DFT results

calcium dioxide (CaO2) (Immm), ε_biax = -1.5% in the (100) plane by GGA-PBEsol → volume 12.4 Å³/atom
Mo3S2SeTe3 (Cm), 2 GPa by rVV10 → volume 22.0 Å³/atom
Cd2GeSiAs4 (I-4) by r²SCAN+SOC → volume 24.6 Å³/atom
TiNiSi4 (R-3m), +1.5% uniaxial strain parallel to [11-20] by DFT-LDA → volume 14.1 Å³/atom
MnCoNi4 (Pmm2), 10 GPa by r2SCAN meta-GGA → volume 10.6 Å³/atom
B2NP (P-4m2), +2.4% biaxial strain in the (001) plane by LAK → volume 9.2 Å³/atom
In2Te5 (C2/m), +1.5% uniaxial strain along [010] by rVV10 → volume 35.7 Å³/atom; vs experiment: unstrained In2Te5 (C2/c): volume = 35.19 Å³/atom (diffraction)
Hf2ZrLiN (P4/mmm) by GGA-PBEsol → volume 17.1 Å³/atom
B2PAs (P-4m2) by PET-MAD-S 1.6 (machine-learned potential) → volume 12.6 Å³/atom
B1 gallium(III) nitride by PET-OMAD-S+D3(BJ) (machine-learned potential) → volume 9.2 Å³/atom; vs experiment: GaN (P63mc): volume = 11.52 Å³/atom (diffraction)
SrMn2Sb2 (P-3m1), ε_biax = +1% in the (0001) plane by HSE06 hybrid DFT (remark: not the ground state; doubtful: it relaxed to a cell whose proportions differ from the given one's by over 8%) → volume 30.0 Å³/atom
Ba4SeSH4 (Cmmm) by r2SCAN meta-GGA → volume 23.6 Å³/atom
ScInAl2N4 (R3m), +0.5% biaxial strain in the (0001) plane by r2SCAN meta-GGA → volume 10.2 Å³/atom
Ga4Sb3P (P-43m), -1.5% uniaxial strain parallel to [111] by LAK → volume 27.7 Å³/atom
columbite-type stannic oxide, ε_biax = +0.8% in the (001) plane by r2SCAN meta-GGA → volume 12.0 Å³/atom; vs experiment: unstrained SnO2 (P42/mnm): volume = 11.92 Å³/atom (diffraction)
Zn4SeS2Te (Cm), +1.2% uniaxial strain parallel to [100] by r²SCAN+D4 → volume 22.4 Å³/atom
TiSi2C3 (P3m1), 5 GPa by PET-OMAD-S+D3(BJ) (machine-learned potential) → volume 10.7 Å³/atom
Ta2Fe2MoNi (C2/m) by PET-OMat-S (machine-learned potential) → volume 13.9 Å³/atom
Sr3CaN2Br2 (Pm) by GGA-PBEsol → volume 22.9 Å³/atom
B1 table salt by GGA-PBEsol → volume 22.1 Å³/atom; vs experiment: volume = 22.43 Å³/atom (diffraction)
BaBiSe3 (Imma) by GGA-PBEsol → volume 30.9 Å³/atom; vs experiment: BaBiSe3 (P212121): volume = 30.14 Å³/atom (diffraction)
Sc2RuAg2 (I4/mmm) by r²SCAN+SOC → volume 17.7 Å³/atom
LiCa3Ru2Ga6 (R3m) by PET-OMat-S (machine-learned potential) → volume 18.8 Å³/atom
FeNbO4 (Pnc2) by SevenNet-0 (machine-learned potential) (remark: not the ground state) → volume 11.4 Å³/atom; vs experiment: FeNbO4 (P2/c): volume = 10.82 Å³/atom (diffraction)